Calculated properties

| crystal | symmetry | system | lab value | theory | remark | volume [Å³/atom] |
|---|---|---|---|---|---|---|
| CuScTe$_{2}$ | R3m, No. 160 | - | - | MACE-MPA-0 (machine-learned potential) | - | 30.9 |
| Ca$_{2}$Pd$_{2}$CoNiP$_{4}$ | C222, No. 21 | - | - | DFT-r2SCAN | - | 15.4 |
| W$_{3}$Se$_{2}$Te$_{4}$ | P3m1, No. 156 | - | - | DFT (LDA) | - | 23.5 |
| InGaAsSb | P4mm, No. 99 | -0.75% isotropic strain within the (001) plane | - | DFT-r2SCAN | - | 25.7 |
| Sn$_{6}$SiO$_{8}$ | F$\bar{4}$3m, No. 216 | under 2.5 GPa | Sn6SiO8 (P63mc) at ambient pressure: volume = 18.77 Å³/atom (diffraction) | DFT-r2SCAN | - | 17.6 |
| GaN | R3m | - | GaN (P63mc): volume = 11.52 Å³/atom (diffraction) | DFT-r2SCAN | - | 11.4 |
| TiPt$_{2}$Se$_{3}$Te$_{3}$ | P3m1, No. 156 | - | - | rVV10 | - | 24.7 |
| MoPt$_{2}$Ni$_{2}$ | C2/m, No. 12 | - | - | SevenNet-0 (machine-learned potential) | doubtful: it relaxed to a cell whose proportions differ from the given one's by over 8% | 13.6 |
| SrLaAg$_{2}$Si$_{2}$ | P$\bar{3}$m1, No. 164 | - | - | vdW-DF-cx | - | 23.8 |
| YGaAl$_{2}$N$_{4}$ | Pmm2, No. 25 | +1.2% strain applied along the [010] axis | - | MACE-MPA-0+D3(BJ) (machine-learned potential) | - | 12.4 |
| CaMgO$_{2}$ | P3$_{1}$21, No. 152 | - | - | DFT-PBEsol | - | 13.8 |
| InGaBAlP4 | Pm | - | - | DFT-HSE06 | - | 19.2 |
| α-SnS | - | under 4.5 GPa | SnS (Pnma) at ambient pressure: volume = 24.19 Å³/atom (diffraction) | DFT-r2SCAN | - | 22.7 |
| TaIrGe | F-43m | - | - | AM05 | - | 17.6 |
| W$_{2}$AuPd$_{3}$ | Pmm2, No. 25 | - | - | CHGNet 0.3.0 (machine-learned potential) | - | 15.7 |
| TiMn$_{3}$Au$_{8}$ | Immm, No. 71 | - | - | DFT-PBEsol | doubtful: it relaxed to a cell whose proportions differ from the given one's by over 8% | 16.2 |
| 4H-ZnS | - | +1.2% strain applied along the [11$\bar{2}$0] axis | unstrained ZnS (4-layer polytype, P63mc): volume = 19.81 Å³/atom (diffraction) | DFT (LDA) | - | 19.1 |
| RuNiCu$_{2}$Al$_{4}$ | Pmmm, No. 47 | - | - | DFT-r2SCAN | - | 12.7 |
| TiGeO4 | I-4m2 | -3% biaxial strain in the (001) plane | - | SCAN+rVV10 | - | 10.7 |
| Ga$_{4}$P$_{2}$AsSb | P3m1, No. 156 | - | - | DFT-r2SCAN | - | 22.9 |
| Ga$_{3}$AlN$_{2}$P$_{2}$ | Amm2, No. 38 | - | - | DFT-PBEsol | - | 15.2 |
| KScS$_{2}$ | P$\bar{3}$m1, No. 164 | - | KScS2 (R-3m): volume = 22.76 Å³/atom (292 K, diffraction) | DFT (LDA) | - | 21.6 |
| LaYO$_{3}$ | P3m1, No. 156 | -0.75% isotropic strain within the (0001) plane | - | DFT-r2SCAN | - | 14.9 |
| cubic MgO$_{2}$ | - | -4.5% isotropic strain within the (001) plane | - | optB88-vdW | - | 9.0 |
| CdCu$_{2}$O$_{3}$ | Pmmn, No. 59 | - | - | MACE-MPA-0 (machine-learned potential) | - | 12.7 |
| MgSnO$_{3}$ | P2$_{1}$/m, No. 11 | - | - | SevenNet-0+D3(BJ) (machine-learned potential) | - | 13.9 |
| Mo4ZnAlC2 | P-6m2 | - | - | PET-MAD-S 1.6 (machine-learned potential) | - | 13.4 |
| PdPtSn$_{2}$S$_{8}$ | P$\bar{1}$, No. 2 | +2.4% isotropic strain within the (100) plane | - | HSE06+D3(BJ) | - | 20.2 |
| Zr3GeO8 | P-43m | - | Zr3GeO8 (I-42m): volume = 10.91 Å³/atom (diffraction) | DFT-PBEsol | - | 10.7 |
| AgSnSb | F$\bar{4}$3m, No. 216 | +2.25% strain applied along the [001] axis | - | DFT-r2SCAN | - | 26.5 |
| CsKIn2O2 | Cm | - | - | optB88-vdW | - | 26.2 |
| CsGaSe2 | C2/c | at 1.5 GPa | - | DFT-r2SCAN | - | 31.9 |